DFT results

1. Sr3SbP [P21/c]: r²SCAN+rVV10 V/N 34.0 Å³ per atom
2. ZrCoRuIn intermetallic [F-43m, #216]: r²SCAN V/N 16.2 Å³ per atom
3. Mg3Ga2Sn intermetallic [P4/mmm, #123]: r²SCAN V/N 20.2 Å³ per atom
4. sodium neptunium zirconium sulfide (Na4Np3ZrS8) [R-3m, #166]: r²SCAN V/N 22.9 Å³ per atom
5. Br5 Fr2 P1 [I4mm, #107]: r²SCAN+rVV10 V/N 39.0 Å³ per atom
6. strontium cerium copper sulfide (SrCeCuS4) [P21/m, #11]: r²SCAN V/N 21.7 Å³ per atom
7. Sc5Au2 intermetallic [Ibam, #72]: r²SCAN V/N 21.7 Å³ per atom
8. ErAl2 [Fd-3m]: r²SCAN V/N 19.6 Å³ per atom
9. GaSn intermetallic [Cmcm, #63]: r²SCAN V/N 23.2 Å³ per atom
10. yttrium gallium silicide (Y3Ga3Si2) [Cmcm, #63]: r²SCAN V/N 20.8 Å³ per atom
11. strontium magnesium rhodium antimonide (Sr2MgRh4Sb3) [P-4m2, #115]: r²SCAN V/N 21.5 Å³ per atom
12. Bi2 C1 Sc6 [Fm-3m, #225]: r²SCAN V/N 21.2 Å³ per atom
13. barium ytterbium oxide (BaYb2O4) [Pnma, #62]: r²SCAN V/N 15.0 Å³ per atom
14. Y2MgInC [P4/mmm]: r²SCAN V/N 21.7 Å³ per atom
15. yttrium cobalt boride (YCo2B2) [C2/c, #15]: r²SCAN V/N 11.8 Å³ per atom [expt.: YCo2B2 (I4/mmm): volume = 11.84 Å³/atom (diffraction)]
16. calcium plutonium bromide (Ca2PuBr6) [R-3, #148]: r²SCAN+rVV10 V/N 35.3 Å³ per atom